Experiment gives unstrained CaGa2P2 (hexagonal, P63/mmc) a = 3.824, c = 16.393 Å (single crystal, 200 K) and a density of 3.853 g/cm³ (single crystal, 200 K, X-ray density). CaGa2P2 (P63/mmc) (+2.4% biaxial strain in the (0001) plane) was studied in GGA-PBE, where its a-axis length equals 3.962 angstrom, its length of lattice vector c equals 16.33 angstrom, its density equals 3.611 g/cm3, its avg. NN distance r_NN equals 2.577 angstrom, its distance from calcium to the closest atom in its first coordination shell equals 2.953 angstrom and its longest Ca bond length in the first coordination shell equals 2.953 angstrom.
Within rev-vdW-DF2, NaLaTi2O6 (sodium lanthanum titanate) (I-42m, tetragonal) (+2.4% (100) biaxial strain) is found to have an energy relative to the unstrained structure of 13.49 meV atom⁻¹ and an average in-plane stress (tensile positive) of 7.544 GPa.
Experiment gives ZnTe (P63mc) a band gap of 2.3 eV (nanostructure, micro-photoluminescence of single nanowires at room temperature). Within PBE+SOC, wurtzite zinc telluride is found to have a calculated band gap of 1.0 eV.
Within PET-OMAD-S (machine-learned potential), AgInSn2 (C2/m) (remark: doubtful) is found to have a frequency of the lowest Γ-point optical mode (negative values denote imaginary frequencies) of 21.31 cm⁻¹.
In experiments on MnTe (NiAs type, P63/mmc), the ordered moment is 5 μB (for Mn). Within GGA-PBEsol, MnTe (manganese telluride) (I-4m2, tetragonal) is found to have a largest atomic spin magnetic moment of 4.045 Bohr magnetons.
Ce3ZrO8 (C2/m) was studied in r²SCAN, where its calculated band gap equals 2.2 eV.
Within GGA-PBEsol, SnGeSe2 (Pm, monoclinic) (+2.4% shear deformation between [001] and [010]) is found to have an avg. NN distance r_NN of 2.694 angstrom, a distance from selenium to the closest atom in its first coordination shell of 2.619 angstrom and a longest Se bond length in the first coordination shell of 3.247 angstrom.
Within GGA-PBEsol, Mg3CdO4 (Pm-3m, cubic) (-1% (001) biaxial strain) is found to have a density of 4.934 g/cm3, an avg. NN distance r_NN of 2.176 angstrom, a distance from oxygen to the closest atom in its first coordination shell of 2.176 angstrom, a longest O bond length in the first coordination shell of 2.216 angstrom and an out-of-plane strain ε_⊥ for the (001) orientation of 0.814 %.